DFT results

Pb<sub>2</sub>Cd<sub>2</sub>PtAu [#22]; SevenNet-l3i5 (machine-learned potential) (remark: without LO-TO splitting); highest-frequency Γ mode without LO–TO splitting: 150 1/cm
Pb<sub>2</sub>SnFe<sub>6</sub>Si<sub>3</sub> [#156]; PET-OMat-S (machine-learned potential) (remark: without LO-TO splitting); highest-frequency Γ mode without LO–TO splitting: 417 1/cm
Lu6AuIn [Pm-3]; PET-MAD-S 1.6 (machine-learned potential) (remark: without LO-TO splitting); highest-frequency Γ mode without LO–TO splitting: 170 1/cm
diamond cubic silicon [#227]; DFT-LDA (remark: without LO-TO splitting); highest-frequency Γ mode without LO–TO splitting: 514 1/cm [experimental value: highest zone-centre phonon 520.4 cm⁻¹ (diamond cubic, Raman spectroscopy)]